Relaxed structures from a DFT study of Ir on Ga's site in Ga2O3 (C2/m); octahedral Ga site, neutral

They can include metastable forms, forms that only their symmetry keeps from distorting, and reference structures, such as a clean host or a free molecule. Many lattices were held, and may come from another functional.

A supercell with the defect (35 Ga, 1 Ir and 54 O atoms), relaxed in r2SCAN:
90
Lattice="0 9.1397 0 7.5287 4.5699 -5.651 -10.8849 0 -5.6579" pbc="T T T"
O -3.656 6.095 -9.924
O -3.656 9.139 -9.915
O -3.656 12.183 -9.925
Ga -2.668 4.57 -9.628
Ga -2.653 7.617 -9.64
Ga -2.653 10.662 -9.64
O -5.921 4.57 -9.096
O 0.196 6.159 -9.093
O -5.925 7.617 -9.096
O 0.214 9.14 -9.092
O -5.923 10.664 -9.095
O 0.199 12.121 -9.092
O -2.173 4.569 -7.862
O -2.196 7.621 -7.859
O -2.196 10.657 -7.86
Ga -5.447 4.57 -7.32
Ga 0.701 6.094 -7.327
Ga -5.44 7.612 -7.325
Ga 0.697 9.14 -7.318
Ga -5.439 10.668 -7.324
Ga 0.703 12.186 -7.327
O -4.446 3.051 -7.031
O 1.694 4.571 -7.038
O -4.447 6.09 -7.032
O 1.696 7.619 -7.025
O -4.469 9.14 -6.997
O 1.697 10.661 -7.025
Ga -8.708 1.538 -6.726
Ga -2.531 3.045 -6.703
Ga -8.699 4.569 -6.702
Ga 3.605 4.569 -6.702
Ga -2.532 6.093 -6.702
Ga -8.708 7.599 -6.726
Ga 3.603 7.619 -6.689
Ga -2.543 9.139 -6.695
Ga 3.604 10.659 -6.689
O -6.804 1.586 -6.03
O -0.638 3.045 -6.017
O -6.788 4.569 -6.013
O 5.49 4.57 -5.999
O -0.638 6.093 -6.016
O -6.804 7.552 -6.029
O 5.49 7.62 -5.995
O -0.644 9.139 -6.013
O 5.491 10.659 -5.995
O -8.863 3.058 -5.311
O -2.7 4.569 -5.304
O -8.863 6.082 -5.311
O 3.43 6.091 -5.292
O -2.698 7.61 -5.301
O -8.903 9.139 -5.337
O 3.433 9.14 -5.29
O -2.699 10.668 -5.301
O 3.431 12.188 -5.292
Ir -6.962 9.14 -4.689
Ga -6.949 3.073 -4.613
Ga -0.814 4.57 -4.616
Ga -6.948 6.067 -4.614
Ga 5.319 6.094 -4.599
Ga -0.811 7.616 -4.613
Ga 5.325 9.14 -4.598
Ga -0.811 10.663 -4.614
Ga 5.319 12.187 -4.6
O -5.028 3.049 -4.273
O 1.093 4.568 -4.285
O -5.028 6.088 -4.274
O 1.097 7.617 -4.272
O 1.097 10.66 -4.272
O -4.973 9.138 -4.192
Ga -4.015 1.54 -3.968
Ga 2.089 3.048 -3.992
Ga -4.028 4.568 -3.982
Ga 2.089 6.089 -3.992
Ga -4.015 7.597 -3.969
Ga 2.096 9.139 -3.983
O -1.179 3.047 -3.456
O -1.179 6.092 -3.455
O -1.18 9.14 -3.455
O -3.54 1.534 -2.19
O 2.551 3.055 -2.214
O -3.557 4.569 -2.203
O 2.551 6.082 -2.214
O -3.54 7.604 -2.191
O 2.565 9.138 -2.205
Ga -0.723 3.049 -1.675
Ga -0.722 6.09 -1.675
Ga -0.722 9.14 -1.675
O 0.273 1.525 -1.391
O 0.276 4.57 -1.386
O 0.273 7.615 -1.391

A supercell with the defect (63 Ga, 1 Ir and 96 O atoms), relaxed in r2SCAN:
160
Lattice="0 -12.1863 0 10.8849 0 5.6579 -2.7817 -6.0931 11.3065" pbc="T T T"
O -0.297 -10.659 1.382
O -0.296 -7.615 1.384
O -0.295 -4.572 1.384
O -0.297 -1.527 1.382
Ga 0.69 -12.186 1.678
Ga 0.705 -9.138 1.666
Ga 0.704 -6.093 1.669
Ga 0.705 -3.048 1.666
O 3.557 -10.594 2.213
O 3.574 -7.601 2.212
O 3.574 -4.585 2.212
O 3.557 -1.592 2.213
O 1.184 -12.186 3.445
O 1.173 -9.137 3.445
O 1.175 -6.093 3.446
O 1.173 -3.049 3.445
Ga 4.055 -10.661 3.981
Ga 4.05 -7.615 3.988
Ga 4.05 -4.571 3.988
Ga 4.055 -1.525 3.981
O 5.045 -12.186 4.273
O 5.048 -9.136 4.283
O 5.047 -6.093 4.284
O 5.049 -3.05 4.283
Ga 0.824 -13.71 4.604
Ga 6.958 -12.186 4.609
Ga 0.824 -10.661 4.604
Ga 6.957 -9.134 4.621
Ga 0.819 -7.615 4.604
Ga 6.957 -6.093 4.615
Ga 0.819 -4.57 4.604
Ga 6.957 -3.051 4.622
O 2.715 -13.71 5.295
O 8.845 -12.186 5.309
O 2.715 -10.662 5.295
O 8.846 -9.133 5.311
O 2.711 -7.616 5.297
O 8.845 -6.093 5.306
O 2.711 -4.57 5.297
O 8.847 -3.053 5.311
O 0.653 -12.186 6.008
O 6.786 -10.664 6.018
O 0.653 -9.14 6.007
O 6.787 -7.615 6.019
O 0.652 -6.093 6.009
O 6.787 -4.571 6.019
O 0.653 -3.046 6.007
O 6.786 -1.522 6.018
Ga 2.545 -12.187 6.697
Ga 8.676 -10.662 6.709
Ga 2.544 -9.141 6.698
Ga 8.68 -7.616 6.71
Ga 2.543 -6.094 6.697
Ga 8.68 -4.571 6.71
Ga 2.544 -3.046 6.698
Ga 8.676 -1.525 6.709
O -1.685 -13.707 7.024
O 4.454 -12.186 7.034
O -1.685 -10.667 7.024
O 4.454 -9.139 7.036
O -1.682 -7.617 7.032
O 4.451 -6.093 7.041
O -1.682 -4.571 7.031
O 4.454 -3.047 7.036
Ga -0.689 -15.23 7.311
Ga 5.45 -13.709 7.326
Ga -0.685 -12.187 7.318
Ga 5.45 -10.663 7.326
Ga -0.689 -9.144 7.311
Ga 5.45 -7.616 7.327
Ga -0.683 -6.094 7.318
Ga 5.45 -4.57 7.327
O 2.185 -13.709 7.859
O 8.324 -12.187 7.869
O 2.185 -10.664 7.859
O 8.318 -9.139 7.87
O 2.187 -7.617 7.861
O 8.318 -6.093 7.869
O 2.186 -4.57 7.86
O 8.318 -3.048 7.87
O -0.225 -15.222 9.089
O 5.921 -13.709 9.103
O -0.223 -12.187 9.098
O 5.921 -10.663 9.103
O -0.225 -9.151 9.088
O 5.909 -7.612 9.107
O -0.214 -6.093 9.097
O 5.909 -4.574 9.106
Ga 2.655 -13.707 9.637
Ga 8.797 -12.186 9.645
Ga 2.655 -10.666 9.637
Ga 8.798 -9.141 9.643
Ga 2.661 -7.622 9.635
Ga 8.794 -6.093 9.645
Ga 2.661 -4.565 9.635
Ga 8.799 -3.045 9.643
O 3.653 -15.229 9.93
O 9.796 -13.708 9.932
O 3.653 -12.186 9.929
O 9.796 -10.664 9.932
O 3.653 -9.144 9.93
O 9.791 -7.616 9.936
O 9.791 -4.57 9.936
O 3.634 -6.093 9.962
Ga -0.603 -16.739 10.235
Ga -0.602 -7.633 10.235
Ga 5.566 -15.231 10.264
Ga -0.587 -13.706 10.259
Ga 5.565 -12.186 10.262
Ga -0.587 -10.667 10.259
Ga 5.566 -9.141 10.264
Ga 5.558 -6.093 10.273
O 1.299 -16.692 10.932
O 1.317 -13.7 10.948
O 1.317 -10.673 10.948
O 1.299 -7.681 10.932
O 7.46 -15.231 10.951
O 7.458 -12.186 10.951
O 7.46 -9.141 10.951
O 7.456 -6.093 10.953
O -0.799 -6.093 11.623
O -0.757 -15.217 11.651
O 5.4 -13.707 11.663
O -0.746 -12.186 11.66
O 5.4 -10.666 11.663
O -0.757 -9.155 11.651
O 5.403 -7.623 11.665
O 5.403 -4.563 11.665
Ga 1.154 -15.197 12.349
Ga 1.154 -9.175 12.349
Ir 1.141 -6.093 12.273
Ga 7.289 -13.708 12.353
Ga 1.154 -12.186 12.35
Ga 7.289 -10.665 12.353
Ga 7.292 -7.618 12.353
Ga 7.292 -4.569 12.353
O 3.073 -15.226 12.689
O 3.068 -12.186 12.689
O 3.073 -9.146 12.689
O 3.13 -6.093 12.771
Ga 4.085 -16.737 12.997
Ga 4.07 -13.705 12.982
Ga 4.07 -10.667 12.982
Ga 4.085 -7.635 12.997
O 6.927 -15.231 13.511
O 6.926 -12.187 13.513
O 6.927 -9.143 13.511
O 6.925 -6.094 13.51
O 4.557 -16.743 14.775
O 4.538 -13.707 14.761
O 4.538 -10.665 14.761
O 4.557 -7.628 14.775
Ga 7.384 -15.228 15.292
Ga 7.389 -12.186 15.292
Ga 7.384 -9.145 15.292
Ga 7.383 -6.093 15.29
O 8.378 -16.754 15.572
O 8.387 -13.708 15.579
O 8.387 -10.665 15.579
O 8.379 -7.619 15.572

A supercell with the defect (35 Ga, 1 Ir and 54 O atoms), relaxed in HSE06:
90
Lattice="0 9.1259 0 7.529 4.563 -5.6313 -10.8985 0 -5.6559" pbc="T T T"
O -3.664 6.086 -9.913
O -3.665 9.126 -9.905
O -3.664 12.166 -9.913
Ga -2.685 4.563 -9.617
Ga -2.672 7.606 -9.627
Ga -2.672 10.646 -9.627
O -5.912 4.563 -9.078
O 0.219 6.143 -9.072
O -5.916 7.606 -9.079
O 0.229 9.126 -9.068
O -5.915 10.647 -9.078
O 0.221 12.11 -9.071
O -2.204 4.563 -7.853
O -2.223 7.61 -7.85
O -2.223 10.642 -7.85
Ga -5.449 4.563 -7.306
Ga 0.704 6.085 -7.308
Ga -5.442 7.601 -7.311
Ga 0.7 9.127 -7.297
Ga -5.442 10.652 -7.311
Ga 0.704 12.168 -7.308
O -4.459 3.046 -7.017
O 1.687 4.564 -7.016
O -4.459 6.081 -7.017
O 1.689 7.607 -7.005
O -4.478 9.126 -6.988
O 1.69 10.646 -7.004
Ga -8.721 1.536 -6.723
Ga -2.54 3.041 -6.694
Ga -8.71 4.563 -6.697
Ga 3.601 4.563 -6.688
Ga -2.54 6.085 -6.694
Ga -8.721 7.589 -6.723
Ga 3.6 7.608 -6.676
Ga -2.55 9.126 -6.687
Ga 3.6 10.644 -6.676
O -6.814 1.575 -6.031
O -0.646 3.041 -6.015
O -6.799 4.563 -6.014
O 5.487 4.563 -5.991
O -0.645 6.084 -6.014
O -6.814 7.55 -6.03
O 5.488 7.608 -5.989
O -0.651 9.126 -6.01
O 5.488 10.644 -5.989
O -8.87 3.052 -5.299
O -2.703 4.563 -5.287
O -8.87 6.074 -5.299
O 3.432 6.083 -5.269
O -2.702 7.599 -5.284
O -8.906 9.126 -5.324
O 3.433 9.126 -5.268
O -2.703 10.652 -5.284
O 3.432 12.169 -5.269
Ir -6.967 9.126 -4.692
Ga -6.956 3.066 -4.605
Ga -0.816 4.563 -4.605
Ga -6.955 6.06 -4.605
Ga 5.321 6.084 -4.583
Ga -0.814 7.605 -4.601
Ga 5.326 9.126 -4.582
Ga -0.814 10.647 -4.602
Ga 5.321 12.169 -4.583
O -5.031 3.045 -4.275
O 1.094 4.562 -4.279
O -5.031 6.079 -4.276
O 1.097 7.605 -4.267
O 1.097 10.645 -4.267
O -4.983 9.125 -4.203
Ga -4.032 1.535 -3.97
Ga 2.081 3.044 -3.986
Ga -4.041 4.562 -3.983
Ga 2.081 6.081 -3.986
Ga -4.032 7.589 -3.971
Ga 2.086 9.125 -3.978
O -1.161 3.043 -3.445
O -1.161 6.083 -3.445
O -1.162 9.126 -3.444
O -3.567 1.531 -2.196
O 2.534 3.05 -2.211
O -3.582 4.563 -2.207
O 2.533 6.075 -2.211
O -3.568 7.594 -2.196
O 2.545 9.125 -2.203
Ga -0.714 3.045 -1.669
Ga -0.714 6.081 -1.669
Ga -0.713 9.126 -1.669
O 0.273 1.523 -1.383
O 0.276 4.563 -1.378
O 0.273 7.603 -1.383

A supercell with the defect (35 Ga, 1 Ir and 54 O atoms), relaxed in PBEsol:
90
Lattice="0 9.148 0 7.5225 4.574 -5.6366 -10.8866 0 -5.6577" pbc="T T T"
O -3.659 6.099 -9.913
O -3.662 9.148 -9.902
O -3.658 12.196 -9.914
Ga -2.671 4.574 -9.617
Ga -2.663 7.624 -9.629
Ga -2.663 10.672 -9.629
O -5.932 4.576 -9.087
O 0.188 6.152 -9.089
O -5.936 7.625 -9.085
O 0.2 9.149 -9.076
O -5.934 10.674 -9.085
O 0.192 12.146 -9.088
O -2.172 4.574 -7.853
O -2.191 7.627 -7.852
O -2.191 10.667 -7.852
Ga -5.446 4.575 -7.316
Ga 0.7 6.098 -7.324
Ga -5.441 7.621 -7.317
Ga 0.697 9.149 -7.306
Ga -5.441 10.677 -7.317
Ga 0.701 12.199 -7.323
O -4.452 3.053 -7.025
O 1.688 4.575 -7.024
O -4.452 6.098 -7.025
O 1.691 7.625 -7.018
O -4.471 9.149 -6.991
O 1.691 10.673 -7.018
Ga -8.71 1.54 -6.729
Ga -2.534 3.048 -6.699
Ga -8.7 4.573 -6.702
Ga 3.6 4.573 -6.695
Ga -2.535 6.1 -6.699
Ga -8.71 7.606 -6.729
Ga 3.6 7.625 -6.682
Ga -2.545 9.147 -6.692
Ga 3.6 10.669 -6.682
O -6.806 1.574 -6.017
O -0.64 3.047 -6.012
O -6.789 4.574 -6.01
O 5.486 4.574 -5.986
O -0.639 6.099 -6.011
O -6.805 7.573 -6.017
O 5.487 7.626 -5.982
O -0.646 9.147 -6.004
O 5.487 10.67 -5.982
O -8.865 3.062 -5.312
O -2.702 4.574 -5.3
O -8.865 6.088 -5.312
O 3.427 6.098 -5.284
O -2.703 7.618 -5.296
O -8.887 9.149 -5.332
O 3.428 9.149 -5.282
O -2.703 10.677 -5.297
O 3.427 12.199 -5.284
Ir -6.962 9.149 -4.692
Ga -6.95 3.077 -4.607
Ga -0.814 4.574 -4.609
Ga -6.95 6.072 -4.607
Ga 5.316 6.1 -4.586
Ga -0.814 7.623 -4.605
Ga 5.32 9.149 -4.584
Ga -0.814 10.673 -4.605
Ga 5.317 12.199 -4.586
O -5.028 3.053 -4.271
O 1.092 4.573 -4.275
O -5.027 6.092 -4.271
O 1.096 7.623 -4.265
O 1.096 10.67 -4.265
O -4.987 9.146 -4.189
Ga -4.024 1.539 -3.968
Ga 2.085 3.051 -3.985
Ga -4.029 4.572 -3.979
Ga 2.085 6.095 -3.985
Ga -4.024 7.607 -3.968
Ga 2.09 9.147 -3.977
O -1.186 3.051 -3.453
O -1.187 6.098 -3.452
O -1.187 9.149 -3.451
O -3.532 1.534 -2.194
O 2.561 3.058 -2.21
O -3.548 4.573 -2.204
O 2.561 6.088 -2.21
O -3.532 7.612 -2.194
O 2.571 9.147 -2.203
Ga -0.719 3.052 -1.675
Ga -0.719 6.096 -1.675
Ga -0.719 9.148 -1.676
O 0.273 1.527 -1.39
O 0.276 4.575 -1.386
O 0.273 7.623 -1.39
